compound & space group & case & theory & remark & highest Γ-point phonon frequency [cm^-1] & lab value \\
\hline
VHfI$_{6}$ & P$\bar{3}$1m & - & rVV10 & not the ground state; without LO-TO splitting & 199 & - \\
Cs$_{4}$SiGeS$_{6}$ & Cm & - & PET-MAD-S 1.6+D3(BJ) (machine-learned potential) & without LO-TO splitting & 573 & - \\
Nb (niobium) & Fddd & (010) in-plane biaxial strain of +1.5%, no out-of-plane cell relaxation & r2SCAN & without LO-TO splitting & 210 & - \\
Ni$_{5}$Ta & F$\bar{4}$3m & under uniaxial strain of -2.4% in the [111] direction & PBEsol & without LO-TO splitting & 478 & - \\
HgMgSeTe & R3m & - & PBEsol & without LO-TO splitting & 248 & - \\
GaTlFr$_{2}$Cl$_{6}$ & Fm$\bar{3}$m & - & PBE0-1/3 & without LO-TO splitting & 292 & - \\
LiAlSnS4 & I-4 & - & HISS & without LO-TO splitting & 463 & - \\
NaClF2 & P63/mmc & - & r2SCAN & without LO-TO splitting & 604 & - \\
AlCu$_{2}$Pt & P4/mmm & - & vdW-DF & without LO-TO splitting & 260 & - \\
LiCa2AgBr6 & R3 & - & r2SCAN & without LO-TO splitting & 228 & - \\
Fe$_{2}$Cu$_{4}$SiGeS$_{8}$ & Pm & - & HSE06 & without LO-TO splitting & 517 & - \\
stannite copper zinc germanium sulfide & I$\bar{4}$2m & - & PET-MAD-S 1.6 (machine-learned potential) & without LO-TO splitting & 352 & - \\
Mg2NF & I41/amd & -2% biaxial strain in the (110) plane & PBEsol & without LO-TO splitting & 592 & - \\
Bi$_{2}$YLa & R$\bar{3}$m & biaxially strained by +0.5% in the (10$\bar{1}$0) plane & r2SCAN & without LO-TO splitting & 158 & - \\
W8Hg & I4/mmm & - & r2SCAN & without LO-TO splitting & 217 & - \\
LaScNi2Sn2 & P-3m1 & - & HISS & without LO-TO splitting & 242 & - \\
D022 Pt$_{3}$V & I4/mmm & under uniaxial strain of -0.75% in the [110] direction & MEAM (force field) & without LO-TO splitting & 276 & - \\
N (nitrogen) & C2/c & pressurized to 8 GPa & rVV10 & without LO-TO splitting & 2329 & N2 (Pa-3) at ambient pressure: highest zone-centre phonon = 2328 cm⁻¹ (Raman) \\
NaMg2AlS4 & I-42m & - & HSE06 & without LO-TO splitting & 440 & - \\
InRhIrZr & I$\bar{4}$m2 & - & PBEsol & without LO-TO splitting & 215 & - \\
K2AgIrH6 & P-3m1 & - & LDA+SOC & without LO-TO splitting & 1979 & - \\
AlNi$_{5}$ & Cmmm & - & PBEsol & without LO-TO splitting & 343 & - \\
WTa2VC3 & R3m & - & SevenNet-0 (machine-learned potential) & without LO-TO splitting & 612 & - \\
L12 Fe3Ga & Pm-3m & +2% biaxial strain in the (001) plane & PET-OMat-S (machine-learned potential) & without LO-TO splitting & 276 & - \\
Zn$_{6}$S$_{4}$SeTe & P3m1 & - & PET-OMat-S (machine-learned potential) & without LO-TO splitting & 319 & - \\
ZnCd$_{2}$SeTe$_{2}$ & I$\bar{4}$m2 & sheared by +1.2% between the [001] and [100] axes & PBEsol & without LO-TO splitting & 186 & - \\
Zr4V3CrGe4 & C2/m & at 10 GPa & PET-OMAD-S (machine-learned potential) & without LO-TO splitting & 329 & - \\
AuCuRb$_{2}$C$_{4}$ & Pmmm & pressurized to 1 GPa & PBEsol & without LO-TO splitting & 2010 & - \\
Au$_{3}$Mg$_{3}$Ge & R$\bar{3}$m & - & PBEsol & without LO-TO splitting & 290 & - \\
La$_{3}$MgO & Pm$\bar{3}$m & - & WC & without LO-TO splitting & 343 & - \\
MoTiGe$_{2}$Si$_{2}$ & Amm2 & under uniaxial strain of -1% in the [001] direction & PBEsol & without LO-TO splitting & 341 & - \\
Mg$_{2}$Be$_{2}$SeTe$_{3}$ & P$\bar{4}$m2 & - & LDA & without LO-TO splitting & 493 & - \\